Simulation summary

DFT (r2SCAN) predicts that CaAlIrO5 (No. 15) has a magnetization M of 0.00 μ_B/atom. r2SCAN+U predicts that NaCoMn2O6 (No. 8) has a largest atomic magnetic moment of 2.66 μB, a μ_0M_s of 0.59 T and a lowest energy among non-FM spin configurations, referenced to FM of 0.0 meV per magnetic atom. r2SCAN+rVV10 predicts that Li3(TeO3)(OH) (P21/m) has an atomic volume of 11.3 Å^3/atom. When it is measured, the volume is 11.85 Å³/atom (293 K, diffraction). r2SCAN+rVV10 gives VMnNi6 (No. 225) a calculated Eg of 0.00 eV. r2SCAN0 gives lithium cesium sulfate (No. 173) a formation energy from the elements of -2.09 eV atom⁻¹. hybrid DFT (HSE06) predicts that NaLi2P (No. 225) has a calculated Eg of 2.10 eV. DFT (r2SCAN) predicts that VRhPd2 (No. 123) has a magnetization M of 0.00 μ_B/atom. DFT (r2SCAN) predicts that CsSrSF (No. 129) has an atomic volume of 27.4 Å^3/atom.